Calculated properties

tetragonal thorium oxide telluride in P4/nmm, no. 129 by r2SCAN+rVV10 -> average volume per atom 21.7 A^3/atom; vs observed: volume = 21.27 Å³/atom (100 K, diffraction)
rhombohedral Ge4InO12Zn3 in R3, no. 146 by r2SCAN -> crystallographic density D_x 6.24 g/cm3, energy above the convex hull of competing phases 101 meV/atom, cohesive energy 4.46 eV per atom, D(E_F) 0.06 per eV per atom
Mg2B2O5 in P-1 by DD-r2SCANH -> calculated VBM–CBM gap 9.51 eV
cubic stannous oxide in P213, no. 198 by QSGW with the vertex -> QP energy gap at the vertex-corrected QSGW level 3.50 eV, minimum vertical gap E_g,dir at the vertex-corrected QSGW level 3.50 eV; vs observed: SnO (P4/nmm): band gap = 0.7 eV, smallest direct gap = 2.5 eV